First-principles data

compound, space group, case, observed, method, remark, result
ordered Ta₀.₅Nb₀.₅WS₄, "P6̄m2, no. 187", lattice fixed to that of TaNbW₂Se₈, -, LDA, doubtful, density of states within about 0.4 eV of the Fermi energy 0.348 states/eV per atom
WC-type vanadium mononitride, -, -, "VN (cubic, Fm-3m): density 6.11 g/cm³", PBEsol, -, length of lattice vector a 2.713 Å; c 2.623 Å; crystallographic density D_x 6.452 g/cm3; mean NN distance 2.043 Å; minimum distance from V to its nearest neighbors 2.043 Å; longest V bond length in the first coordination shell 2.043 Å
ordered GeS₀.₅Se₀.₅, -, two-dimensional (2D) nanosheet, -, r2SCAN, doubtful: it relaxed to a cell whose proportions differ from the given one's by over 8%, ionization potential 5.3 eV
Rb2V2Ga2O7, Imm2, -, -, PBE+U, -, highest spin moment of any atom 1.780 Bohr magnetons
ordered In₀.₂₅Ga₀.₅Al₀.₂₅As, "Cm, no. 8", "+1.5% strain along [001], no Poisson relaxation", -, HSE06, -, computed direct band gap 1.389 eV
Ag₅FBr₄, "I4/mmm, no. 139", -, -, PET-MAD-S 1.6 (machine-learned potential), -, atomic volume 24 Å³/atom
AuAlCr4S8, F-43m, spins alternating (001) planes, -, mBJ, -, highest spin moment of any atom 2.718 Bohr magnetons
TaVS5, I4mm, at 4 GPa, -, PBE, -, density of states within about 0.2 eV of the Fermi energy 0.520 states/eV per atom
MoO₂ (molybdenum dioxide), "Fm3̄m, no. 225", -, "MoO2 (monoclinic, P21/c): density 6.44 g/cm³", PBE, -, crystallographic density D_x 6.984 g/cm3; mean NN distance 2.146 Å; length of lattice vector a 4.955 Å; minimum nearest-neighbour distance for Mo 2.146 Å
GaCuSSe, "Cc, no. 9", "(001) biaxial strain, ε_∥ = +1.5%, ε_⊥ = 0", -, PBE, -, mean NN distance 2.366 Å; minimum distance from S to its nearest neighbors 2.316 Å; longest S bond length in the first coordination shell 2.368 Å
CoRuSi₂, "P2₁, no. 4", -, -, PBEsol, -, E_form -0.6 eV atom⁻¹
IrCu2, P-3m1, -, -, PET-OMAD-S (machine-learned potential), -, E_form 0.1 eV atom⁻¹
PdCo₂, "P3̄m1, no. 164", "+1.5% strain along [0001], no Poisson relaxation", -, PBEsol, -, density of states within about 0.2 eV of the Fermi energy 0.897 states/eV per atom; average Fermi velocity 3.622 10⁵ m/s; degree of spin polarisation around E_F -61.56 %; highest spin moment of any atom 1.795 Bohr magnetons
TaW, Cmmm, -, -, PBE, -, atomic volume 17 Å³/atom
Ag3In3Bi2, Pmm2, at 4 GPa, -, PBE, -, length of lattice vector a 4.434 Å; b lattice parameter 6.094 Å; c 6.946 Å; crystallographic density D_x 9.608 g/cm3; mean NN distance 2.928 Å; average of the 10 shortest interatomic distances from the Bi site 3.288 Å
BaZnF₄ (barium zinc fluoride), "Cmc2₁, no. 36", uniaxial [100] strain of +0.5%, "unstrained BaZnF4 (Cmc21): refractive index 1.517 (at 530 nm, along c)", r2SCAN, -, lowest zone-centre optic mode frequency (negative when imaginary) 53.58 cm⁻¹; direction-averaged optical dielectric constant 2.409; isotropically averaged refractive index n(λ → ∞) 1.552
AgNi, "P6̄m2, no. 187", -, -, revPBE, -, lowest zone-centre optic mode frequency (negative when imaginary) 95.45 cm⁻¹
wurtzite InN, P63mc, -0.5% uniaxial strain along [0001], "unstrained InN (P63mc): band gap 0.7 eV (300 K, direct)", AM05, -, computed band gap 0.0 eV
ZnCdSeTe, Pmm2, "+2% uniaxial strain along [010], other dimensions held", -, PBEsol, -, m_e* 0.06 m₀
TaNb₂VO₈, "Pm, no. 6", +6.75% [010]/[100] shear strain, -, r2SCAN, -, density of states within about 0.4 eV of the Fermi energy 0.384 states/eV per atom; degree of spin polarisation around E_F 41.98 %; highest spin moment of any atom 1.931 Bohr magnetons
NiCuAl, Cm, +1.2% uniaxial strain along [001], -, MACE-MPA-0 (machine-learned potential), -, atomic volume 12 Å³/atom
Pd₃Ti₃GeSi₂, "P6̄2m, no. 189", (0001) plane strained biaxially by -3.6%, -, PET-OMat-S (machine-learned potential), -, strain energy per atom 27.59 meV per atom; half-trace of the in-plane stress tensor (compression negative) -8.948 GPa
wurtzite aluminum antimonide, -, "(101̄0) biaxial strain, ε_∥ = -2.25%, ε_⊥ = 0", -, LDA, -, strain energy per atom 13.02 meV per atom; half-trace of the in-plane stress tensor (compression negative) -3.417 GPa
MgBaLi₄Si₂, "Pmm2, no. 25", -, -, r2SCAN, -, density of states within about 0.2 eV of the Fermi energy 0.123 states/eV per atom
ZnSnTe₂, "P4/mmm, no. 123", -, -, LDA, without LO-TO splitting, highest optical phonon frequency at Γ 111 cm⁻¹
ordered In₀.₅Ga₀.₅As₀.₅Sb₀.₅, "R3m, no. 160", (0001) plane strained biaxially by +1.2%, -, MACE-MPA-0 (machine-learned potential), -, lowest zone-centre optic mode frequency (negative when imaginary) 45.38 cm⁻¹
MgZnO2, R-3m, -, -, SevenNet-0 (machine-learned potential), -, atomic volume 10 Å³/atom
BiSbTe₂Se, -, two-dimensional (2D) nanosheet, -, PBEsol, doubtful, CBM depth below vacuum 4.8 eV
Heusler GaMnCo₂, -, -, "saturation moment per atom 0.975 μB (L2_1 full Heusler, single crystal, 50 K, vibrating sample magnetometry)", PBE, -, net spin moment 1.0 μB per atom
CsCl-type FeTi, -, -, -, LAK, doubtful, density of states within about 0.2 eV of the Fermi energy 0.174 states/eV per atom
CuAsSe₂, "R3m, no. 160", -, "CuAsSe2 (phase not stated): formation enthalpy -73.8 kJ/mol (298 K, EMF)", PBE, -, E_form 0.0 eV atom⁻¹
As₈Te₉, "R3̄m, no. 166", -, -, LDA, -, atomic volume 26 Å³/atom